{"formula": "wurtzite GaSb", "sg": "P6_3mc", "xc": "LDA", "remark": "doubtful: the gap is so narrow that the bands may be crossed or inverted", "computed smallest direct gap [eV]": 0.116, "experiment": "GaSb (P63mc): band gap 0.84 eV (nanostructure, monochromated valence EELS onset)"}
{"formula": "α-HgI2", "sg": "P42/nmc", "case": "-2.4% biaxial strain in the (001) plane", "xc": "vdW-DF-cx", "remark": "doubtful: it relaxed to a cell whose proportions differ from the given one's by over 8%", "computed smallest direct gap [eV]": 1.254, "experiment": "unstrained HgI2 (P42/nmc): band gap 2.15 eV (298 K)"}